Computed values

half-Heusler YNiSb, under 1 GPa / DFT (PBEsol) / mean atomic volume: 20.4 Å³/atom; vs experiment: YNiSb (F-43m) at ambient pressure: volume = 20.96 Å³/atom (diffraction)
AlB2-type ZrB2 (P6/mmm, no. 191) / DFT (PBEsol) (remark: without LO-TO splitting) / highest phonon wavenumber at q = 0 (without LO–TO splitting): 786 1/cm